First-principles data

## Mg4HfSiO8 (space group C2/m, no. 12), uniaxially strained by +2% along [010], zero transverse strain
GGA-PBE results
calculated bandgap: 3.29 eV

## LiGaO2 (space group P4_12_12, no. 92)
GGA-PBEsol results
ε(0): 6.9
expt.: LiGaO2 (Pna21): static permittivity 8.5 (for longitudinal-wave transducer element)

## NiAs-type NiTe, ε_[0001] = -1%, uniaxial
PET-OMat-S (machine-learned potential) results
lowest optical-branch frequency at the BZ center (negative for an imaginary mode): 95.54 cm^-1

## LaLuAl2O6 (space group P4/mmm, no. 123)
r²SCAN results
E_f: -3.57 eV/atom

## In2Cu (space group I4/mmm, no. 139)
GGA-PBE results
average DOS within approximately ±0.2 eV of the Fermi level: 0.391 states/eV per atom

## GaAlPAs (space group Pmm2, no. 25), uniaxially strained by -2.4% along [010], zero transverse strain
rSCAN results
calculated bandgap: 1.40 eV

## SiSe2 (space group Ibam, no. 72), (100)-plane biaxial strain: +1.5%, cell clamped out of plane
PBE+D3(BJ) results
remark: without LO-TO splitting
maximum zone-center phonon frequency (no LO-TO splitting): 487 cm^-1
expt.: unstrained SiSe2 (bulk chain structure of edge-sharing tetrahedra, Ibam): highest zone-centre phonon 515 cm⁻¹ (Raman)

## Pb2TiSnO6 (space group P4/mmm, no. 123), external pressure of 15 GPa
GGA-PBEsol results
remark: doubtful
effective mass of electrons: 0.66 mₑ

## TiCoCuAl (space group P4mm), +0.5% uniaxial strain along [100]
PET-OMAD-S (machine-learned potential) results
average volume per atom: 12.6 A^3/atom

## SnSi3 (space group P3m1, no. 156), at the lattice parameters of GeSi3
GGA-PBE results
remark: without LO-TO splitting
maximum zone-center phonon frequency (no LO-TO splitting): 515 cm^-1

## 4H-Ag (space group P6_3/mmc, no. 194), ε_[1-100] = +0.75%, uniaxial
SCC-DFTB (tight binding) results
remark: without LO-TO splitting
maximum zone-center phonon frequency (no LO-TO splitting): 105 cm^-1

## YScGaN3 (space group P3m1, no. 156)
GGA-PBEsol results
ε(0): 50.3

## Al2O3 (space group R-3), -0.8% biaxial strain in the (0001) plane
PBE0@PBE results
calculated bandgap: 8.52 eV
expt.: unstrained Al2O3 (α (sapphire), R-3c): band gap 8.8 eV

## wurtzite CdTe, -1% (0001) biaxial strain
SevenNet-0 (machine-learned potential) results
average volume per atom: 36.0 A^3/atom
expt.: unstrained CdTe (F-43m): volume 34.01 Å³/atom (diffraction)

## LiCa2LaTi4O12 (space group I4/mmm), at 16 GPa
HSE06 results
calculated E_g (direct): 3.596 eV

## ZrTaNb2N4 (space group Pmm2, no. 25), +1.2% (001) biaxial strain
GGA-PBEsol results
average DOS within approximately ±0.2 eV of the Fermi level: 0.356 states/eV per atom
strain energy per atom: 5.932 meV/atom
average in-plane stress (tensile positive): 7.560 GPa

## Pb3NBi (space group Pm-3m)
r²SCAN results
average volume per atom: 26.4 A^3/atom

## KCrAs2S7 (space group C2, no. 5), +1.6% (001) biaxial strain
SevenNet-0 (machine-learned potential) results
strain energy per atom: 1.819 meV/atom
average in-plane stress (tensile positive): 0.660 GPa

## PbSi3C2Ge2 (space group P3m1, no. 156), at the lattice parameters of SnSi3C2Ge2
GGA-PBE results
average DOS within approximately ±0.4 eV of the Fermi level: 0.240 states/eV per atom

## MgZnSn2O6 (space group R3, no. 146), (0001)-plane biaxial strain: +3.6%, cell clamped out of plane
HSE06@PBE results
calculated bandgap: 3.19 eV

## Al8P7As (space group Cm, no. 8), (010)-plane biaxial strain: +2%, cell clamped out of plane
PET-OMAD-S (machine-learned potential) results
strain energy per atom: 8.849 meV/atom
average in-plane stress (tensile positive): 3.212 GPa

## V2SeS (space group C2/m, no. 12)
GGA-PBEsol results
shortest V–X distance (X in the first shell): 2.280 Å
longest V–neighbour distance in the first coordination sphere: 2.739 Å

## Mg2ZnO3 (space group Immm, no. 71), +3% (001) biaxial strain
GGA-PBEsol results
remark: doubtful
hole conductivity effective mass (directional harmonic mean): 2.463 mₑ

## BaSrO4 (space group I422, no. 97)
GW (G₀W₀@PBE) results
calculated E_g (direct): 4.305 eV

## Li2Co3NbO8 (space group P63mc), +1.2% uniaxial strain along [11-20]
GGA-PBE results
average Poisson strain: -0.375 %

## H4NF (space group P63mc), -1% biaxial strain in the (0001) plane
LDA results
strain energy per atom: 0.201 meV/atom
average in-plane stress (tensile positive): -0.369 GPa

## MgMn2O4 (space group Cmc2_1, no. 36)
GGA-PBE results
D_calc: 4.804 g cm⁻³
mean NN distance: 1.943 Å
lattice constant a: 3.003 Å
lattice constant b: 9.715 Å
length of lattice vector c: 9.392 Å
mean distance d_avg of the 6 nearest atoms from the Mn site: 2.033 Å

## L12 TaIr3 (space group Pm-3m)
PET-OMat-S (machine-learned potential) results
Voigt–Reuss–Hill shear modulus: 200.2 GPa
E_Hill: 493.6 GPa
elastic modulus C11: 501.9 GPa
elastic modulus C12: 210.6 GPa
elastic modulus C44: 247.8 GPa
Poisson's ratio (Voigt–Reuss–Hill average): 0.233

## In2PAs (space group P-4m2), +2% uniaxial strain along [100]
GGA-PBE results
strain energy per atom: 2.231 meV/atom
σ (uniaxial, tension positive): 1.423 GPa

## TaAs (space group I4_1md, no. 109), +3% (110) biaxial strain
PET-OMat-S (machine-learned potential) results
average volume per atom: 18.5 A^3/atom

## SrZrPd4Si4 (space group P4mm, no. 99)
GGA-PBE results
D_calc: 6.794 g cm⁻³
mean NN distance: 2.557 Å
lattice constant a: 4.197 Å
length of lattice vector c: 9.948 Å
mean first-shell distance at the Si site: 2.447 Å

## CdI2-type MgI2, +1.6% (0001) biaxial strain
LDA results
lowest optical-branch frequency at the BZ center (negative for an imaginary mode): 68.00 cm^-1